α-Al2O3: theory against experiment

Electronic dielectric constant. Calculations give 3.2 with BLYP, 3.266 with PBEsol, 3.06 with r2SCAN, 3.261 with PBE, 3.28 with revPBE, 3.03 with PBE0, 2.99 with r2SCANh, 3.04 with HSE06, on the structure from r2SCAN, 3.28 with RPBE, 3.24 with revPBE+D3, 3.219 with LDA, 2.92 with an independent-particle absorption spectrum (r2SCAN, shifted to HSE06's gap), by independent particles, 3.04 with HSE06 and 3.05 with r2SCAN, on the r2SCAN+D4 structure. In the lab it is 3.1 (single crystal, 300 K) and 3.071 (sapphire, single crystal, extrapolated from visible refractive index, refractive index dispersion).

Bulk modulus. Calculations give 248 GPa with B3LYP, 242 GPa with PBEsol, 221 GPa with PET-OMat, Reuss's bound at 300 K, on a structure that the potential relaxed and DFT didn't, 241 GPa with AM05, 232 GPa with PBEsol, Reuss's bound at 300 K, on the crystal relaxed again in that, 240 GPa with optB86b-vdW, 228 GPa with PET-MAD, Reuss's bound at 300 K, on a structure that the potential relaxed and DFT didn't, 230 GPa with PBE, 256 GPa with r2SCAN, 229 GPa with rVV10, 258 GPa with PBE0, 258 GPa with RPA, on the r2SCAN structure, 258 GPa with HSE06 and 258 GPa with LDA. Measurements give 250 GPa (ceramic, 293 K, 99.8% Al2O3, 0.2% MgO, 96% dense), 253 GPa (corundum, adiabatic), 251 GPa (corundum, adiabatic) and 252 GPa (300 K, isothermal, isotropic average from single-crystal moduli).

C33. Calculations give 465 GPa with PBE+D3, 517 GPa with r2SCANh, 437.3 GPa with MACE-MPA-0 (machine-learned potential), 466 GPa with optB88-vdW, 492 GPa with LDA, 494 GPa with B3LYP, 466 GPa with revPBE+D3, 436 GPa with RPBE, 466 GPa with PBEsol, 514 GPa with SCAN, 503 GPa with HSE06, 503 GPa with PBE0, 467 GPa with vdW-DF3-opt2 and 452.6 GPa with PBE. Experiment gives 500.9 GPa (sapphire, single crystal) and 498.1 GPa (single crystal, 300 K).